DFT results

r2SCAN predicts that Ca2Ir12Si7 (P-6) has an electrons per atom (filled shells, Ir 5d) of 8.1, a band centre from the Fermi level (filled shells, Ir 5d) of -3.39 eV, an electrons per atom (filled shells, Si 3p) of 2.8 and a band centre from the Fermi level (filled shells, Si 3p) of -4.84 eV.

r2SCAN gives AlGaIr2 (Fm-3m, No. 225) a colour CIELAB (L*) of 72, a colour CIELAB (a*) of 3, a colour CIELAB (b*) of 2 and a colour CIELAB (C*) of 4.

r2SCAN+rVV10 gives VLiCs2S4 (Fddd, No. 70) a volume of 30.0 Å³/atom. When it is measured, the volume is 29.98 Å³/atom (diffraction).

r2SCAN predicts that Nd2ONBr (P3m1) has an electrons per atom (filled shells, Nd 5d) of 1.6, a band centre from the valence band top (filled shells, Nd 5d) of -2.27 eV, an electrons per atom (filled shells, O 2p) of 4.8, a band centre from the valence band top (filled shells, O 2p) of -2.80 eV, an electrons per atom (filled shells, N 2p) of 4.0 and a band centre from the valence band top (filled shells, N 2p) of -0.66 eV.

r2SCAN gives Ta4V2C3As3 (C2/c) a resistivity times mean free path along worst axis of 27.0 ×10⁻¹⁶ Ω m².

r2SCAN gives AuPd2Sr4 (Cm, No. 8) an elastic constant (C46) of 1.5 GPa.

r2SCAN predicts that Al8Pd2Co (C2/m, No. 12) has a mean Bader basin volume (Co) of 30.4 Å³, a mean Bader basin volume (Pd) of 28.2 Å³ and a mean Bader basin volume (Al) of 10.0 Å³.

r2SCAN predicts that Al2Pt4ScY (P-6m2, No. 187) has an interband ε2 (3 eV) of 12 and an interband ε2 (5 eV) of 8.1.

r2SCAN+U gives InMnF5 (C2/c, No. 15) a distance to the next valence band of its spin of 0.85 eV.

r2SCAN gives Sn5InNi3 (P6/mmm, No. 191) a wavelength (dip in reflectance) of 440 nm and a reflectance (dip in reflectance) of 57 %.

HSE06 gives UCd2F8 (I-42m, No. 121) a calculated band gap of 3.31 eV.

r2SCAN+rVV10 gives C7H12CuN5S3 (P21/m, No. 11) an energy above hull of 140 meV/atom, a cohesive energy of 4.37 eV/atom and a density of 1.85 g/cm³.